Calculated properties

1. ordered Cd<sub>0.5</sub>Zn<sub>0.5</sub>Se (P-4m2, no. 115), under biaxial strain of +2% in the (001) plane, other dimensions fixed: rMGGAC computed E<sub>g</sub> (direct) 1.993 eV [experiment: unstrained Cd0.5Zn0.5Se (alloy, F-43m): band gap = 2.1 eV (experimental value quoted from Adachi's 2009 compilation)]